Calculated properties

PtCuPS2 (Cmc21)
functional: HSE06
calculated VBM–CBM gap: 0.82 eV

TaSi2 (Cmcm)
functional: r²SCAN+SOC
V/N: 14.9 Å^3/atom
experimental value: TaSi2 (P6422): volume 14.47 Å³/atom (diffraction)

Na4ZnAs2 (R-3m)
functional: TASK
directionally averaged hole effective mass (harmonic mean): 0.994 m0

Rb2AsOF5 (I4mm)
functional: SevenNet-l3i5 (machine-learned potential)
c44: 6.61 GPa
ν_VRH: 0.301
vL (polycrystal): 2.553 km/s
shear sound speed (polycrystalline): 1.362 km/s
θD^el: 169.7 K

tetragonal LaVO4 (I41/amd), at 1.5 GPa
functional: PBEsol+SOC
calculated smallest direct gap: 3.061 eV

SnZrI6 (R-3)
functional: PBEsol
ΔHf: -0.97 eV per atom

K2RbLaI6 (R3)
functional: PBEsol
remark: without LO-TO splitting
highest Γ-point phonon frequency: 135 1/cm

Ag4Li2InGa (Cmmm), same cell size and shape as Ag4Zn2InGa
functional: r2SCAN
nearest-neighbor distance averaged over all atoms: 2.855 Å
⟨dNN⟩ (Li site, 12-fold coordination): 2.890 Å